Simulation summary

Task: estimate the DFT (r2SCAN) result for Ba₅Au₂Zn (I4/mcm).
Answer: volume 39.8 Å³ per atom

Q: What does r2SCAN+rVV10 give for C₁₄H₉CuN₆S (P-1)?
A: The volume is 10.4 Å³ per atom.

Q: What does DFT (r2SCAN) give for La₃Cu₃Ag (C2/m)?
A: The volume is 23.9 Å³ per atom.

Q: What does DFT (r2SCAN) give for Ca₂MgAu₃ (P-3m1)?
A: The volume is 21.7 Å³ per atom.

Q: What does DFT (r2SCAN) give for SrAgF₄ (C2/m)?
A: The volume is 15.5 Å³ per atom.

Q: What does DFT (r2SCAN) give for Zr2V3Co (R-3m)?
A: The volume is 15.8 Å³ per atom.

Task: estimate the r2SCAN+rVV10 result for C10H10BiBr5N2 (P-1).
Answer: volume 14.8 Å³ per atom

Q: What does r2SCAN+rVV10 give for Tl₃PmTb₂S₆ (C2/m)?
A: The volume is 26.3 Å³ per atom.

Task: estimate the r2SCAN+U result for Sr3NiRh2O9 (P-3m1).
Answer: volume 12.1 Å³ per atom

Q: What does r2SCAN+rVV10 give for K2VTe3 (P-1)?
A: The volume is 36.6 Å³ per atom.

Q: What does r2SCAN+rVV10 give for C5H5Br3GaN (P21/c)?
A: The volume is 16.0 Å³ per atom.
When it is measured, the volume is 16.45 Å³/atom (123 K, diffraction).

Q: What does DFT (r2SCAN) give for NaCrPuO6 (P21/c)?
A: The volume is 14.4 Å³ per atom.